Computed values

When ordered Zr₀.₅Ti₀.₅O₂ (space group #115) is calculated with TPSS, the theoretical band gap is 2.5 eV. In the lab, Zr0.5Ti0.5O2 (alloy, Pbcn) shows a band gap of 3.65 eV (diffuse reflectance at room temperature).
When a sheet of HfTaSSe₃ (+1.6% biaxial strain in its plane) is calculated with DFT (PBEsol), the mean distance to the nearest neighbour is 2.544 Å, the height between the outermost atoms is 3.219 Å, the shortest distance from S to its first shell of neighbours is 2.467 Å and the longest distance from S to its first shell of neighbours is 2.521 Å.
When WSnS4 (space group Imma) (-3% biaxial strain in the (001) plane) is calculated with DFT (PBEsol), the volume is 21 Å³/atom.
We ran MACE-MPA-0 (machine-learned potential) on SrCaHfSnO₆ (space group #82) and found that its formation energy is -3.0 eV/atom.
We ran PET-OMat-S (machine-learned potential) on PdCu2Sn (space group P-6m2) and found that its lowest optical phonon at the zone centre (negative if imaginary) is 82.73 cm⁻¹.
When Fe₂CoNi₅ (space group #47) (-0.8% biaxial strain in the (100) plane) is calculated with DFT (PBEsol), the lattice constant a is 3.501 Å, the lattice constant b is 3.496 Å, the lattice constant c is 6.877 Å, the density is 9.156 g/cm³, the mean distance to the nearest neighbour is 2.447 Å and the shortest distance from Fe to its first shell of neighbours is 2.440 Å.
When Li₂Be₂CS (space group #99) is calculated with RPBE, the mean electron effective mass is 0.79 m_e.
We ran HSE06@PBE on a sheet of As2O3 and found that its theoretical band gap is 5.5 eV.
We ran rev-vdW-DF2 on MgGe₂SnS₅ (space group #156) and found that its density is 3.936 g/cm³, its mean distance to the nearest neighbour is 2.540 Å, its lattice constant a is 3.823 Å, its lattice constant c is 14.95 Å and its mean distance from the S site to its first shell of neighbours is 2.725 Å.
We ran DFT (r2SCAN) on δ′-NbN (space group P63/mmc) and found that its formation energy is -1.3 eV/atom. In experiments on NbN (phase not stated), the formation enthalpy is -56.2 kcal/mol, or -1.22 eV/atom (298 K).
When cubic perovskite SrTiO₃ (on the lattice of BaTiO3) is calculated with hybrid DFT (HSE06), the theoretical band gap is 3.1 eV. In the lab, unstrained SrTiO3 (perovskite, Pm-3m) shows a band gap of 3.3 eV.
When CsH (space group #221) is calculated with DFT (PBEsol), the density is 4.311 g/cm³, the mean distance to the nearest neighbour is 3.224 Å, the lattice constant a is 3.722 Å and the mean distance from the H site to its 8 nearest neighbours is 3.224 Å. In the lab, it shows a = 3.82 Å (powder, 100 K). In the lab, CsH (cubic, Fm-3m) shows a density of 3.41 g/cm³.